formula & space group & system & method & remark & result & lab value \\
\hline
Fe$_{2}$GaB$_{2}$ & P2/m & - & r2SCAN & - & total magnetic moment per atom 0.6 μB per atom & - \\
ordered Sr$_{0.5}$Ca$_{0.5}$HfO$_{3}$ & Imm2 & - & HSE03+SOC & doubtful & orientationally averaged effective hole mass (harmonic average) 0.807 m_e & - \\
L12 CrPd3 & Pm-3m & - & BLYP & not the ground state & V/N 16 Å^3/atom & - \\
BaAu$_{2}$Sb$_{2}$ & P2$_{1}$/m & - & LDA (VWN) & - & electronic density of states near the Fermi level (within about 0.2 eV) 0.350 states/eV per atom & - \\
In$_{6}$P$_{4}$SbAs & Cm & (010)-plane biaxial strain: -3% & SevenNet-0 (machine-learned potential) & - & V/N 28 Å^3/atom & - \\
Au$_{2}$InZn$_{3}$ & P-4m2 & lattice parameters set to Au$_{2}$InAl$_{3}$ values & PBEsol & - & room-temperature resistivity 11 uOhm cm & - \\
Zr$_{3}$NbPd$_{8}$ & C2/m & - & PBEsol+DMFT & - & theoretical band gap E$_{g}$ 0.0 eV & - \\
Cu$_{3}$SbS$_{4}$ & P-43m & - & optB88-vdW & without LO-TO splitting & ω$_{max}$(Γ) 294 cm-1 & Cu3SbS4 (I-42m): highest zone-centre phonon 340 cm⁻¹ (nanostructure, micro-Raman) \\
Cd$_{3}$N$_{2}$ (cadmium nitride) & R-3c & - & LDA & - & electronic density of states near the Fermi level (within about 0.2 eV) 0.114 states/eV per atom & - \\
CoTe (cobalt(II) telluride) & P6$_{3}$/mmc & - & r2SCAN & - & V/N 17 Å^3/atom & - \\
SiSTe & R-3m & (0001)-plane biaxial strain: -0.75% & HSE06+D3(BJ) & - & V/N 21 Å^3/atom & - \\
ordered IrSbSe$_{0.75}$S$_{0.25}$ & R3 & - & PBEsol & without LO-TO splitting & ω$_{max}$(Γ) 324 cm-1 & - \\
TaPO5 & P4/nmm & - & r2SCAN & without LO-TO splitting & ω$_{max}$(Γ) 1184 cm-1 & - \\
Na3PS3 & R3m & - & SevenNet-l3i5 (machine-learned potential) & - & minimum optical phonon frequency ω$_{min}$ at the Γ point (imaginary modes negative) 57.43 cm-1 & - \\
BaZnGa2Al & I-4m2 & +2% uniaxial strain along [001] & r2SCAN & - & minimum optical phonon frequency ω$_{min}$ at the Γ point (imaginary modes negative) 76.91 cm-1 & - \\
MgHgGe2As3P & P1 & - & MGGAC & - & orientationally averaged effective hole mass (harmonic average) 0.259 m_e & - \\
Nb$_{2}$IrPt$_{5}$ & I4/mmm & - & PBEsol & - & minimum optical phonon frequency ω$_{min}$ at the Γ point (imaginary modes negative) 69.98 cm-1 & - \\
ordered ZrS$_{0.5}$Se$_{0.5}$Te & P3m1 & uniaxially strained by -0.8% along [11-20] & r2SCAN+D3(BJ) & - & electronic density of states near the Fermi level (within about 0.2 eV) 0.380 states/eV per atom; elastic strain energy 0.442 meV per atom; uniaxial stress (tension positive) -0.605 GPa & - \\
Ni2SeO & Fmmm & - & HISS & doubtful: the cell and its end members may not have kept one structure & ΔE$_{mix}$ vs. P42/mmc NiO and P42/mmc NiSe 371.1 meV per atom & - \\
ordered Ga$_{0.75}$Al$_{0.25}$P$_{0.5}$Sb$_{0.5}$ & P3m1 & - & PET-MAD-S 1.6 (machine-learned potential) & - & minimum optical phonon frequency ω$_{min}$ at the Γ point (imaginary modes negative) 41.68 cm-1 & - \\
Ge$_{3}$Sn$_{2}$C$_{3}$ & Fmm2 & - & MACE-MPA-0 (machine-learned potential) & without LO-TO splitting & ω$_{max}$(Γ) 488 cm-1 & - \\
LiH4WNS4 & I-4 & - & rev-vdW-DF2 & - & V/N 17 Å^3/atom & - \\
Cr$_{4}$N & Cmmm & - & TPSS & - & ΔH$_{f}$ -0.1 eV per atom & - \\
SrCaS2O8 & P-3m1 & - & HSE06 & - & theoretical band gap E$_{g}$ 7.1 eV & - \\